Computed values

Q: What does PET-MAD-S 1.6 (machine-learned potential) give for ferroelectric orthorhombic hafnium dioxide?
A: The volume per atom is 11.1 Å3/atom.
Measurements on HfO2 (P21/c) find a volume of 11.53 Å³/atom (diffraction).

Task: estimate the rev-vdW-DF2 result for RuNbSi (P-6m2) (+3% biaxial strain in the (10-10) plane).
Answer: volume per atom 15.5 Å3/atom

Q: What does r2SCAN+D3(BJ) give for MoTaCSe2 (P3m1)?
A: The volume per atom is 16.7 Å3/atom.

Q: What does HSE06 give for Ga2W (Cmcm)?
A: The volume per atom is 15.1 Å3/atom.

Task: estimate the BEEF-vdW result for Ag2ScYGe2 (P3m1).
Answer: volume per atom 20.5 Å3/atom

Q: What does PBEsol give for Mg2KCsAs2 (P4mm)?
A: The volume per atom is 28.7 Å3/atom.

Q: What does r2SCAN give for HfZrO4 (P-4m2) (at 2.5 GPa)?
A: The volume per atom is 11.0 Å3/atom.

Q: What does r2SCAN give for UAg3O4 (I4/mmm)?
A: The volume per atom is 14.7 Å3/atom.

Task: estimate the r2SCAN result for Cu2TiCa (P4/mmm).
Answer: volume per atom 17.6 Å3/atom

Q: What does LDA give for Br3F (Cmc2_1) (at 4 GPa)?
A: The volume per atom is 20.9 Å3/atom.

Task: estimate the HSE06 result for CSi3 (P-6m2).
Answer: volume per atom 14.7 Å3/atom

Task: estimate the SevenNet-l3i5 (machine-learned potential) result for WBaF6 (Fm-3m) (-1% uniaxial strain along [001]).
Answer: volume per atom 24.5 Å3/atom

Task: estimate the MACE-MPA-0 (machine-learned potential) result for Hf3SiC (Pm-3m).
Answer: volume per atom 17.3 Å3/atom

Q: What does PBEsol give for Li3NbS3Te (R3m) (+1% biaxial strain in the (0001) plane)?
A: The volume per atom is 28.8 Å3/atom.

Task: estimate the r2SCAN result for Cu2K2SSe (Amm2).
Answer: volume per atom 28.6 Å3/atom

Q: What does PBEsol give for Cs2TeCl4I2 (I4/mmm) (at 4.5 GPa)?
A: The volume per atom is 29.5 Å3/atom.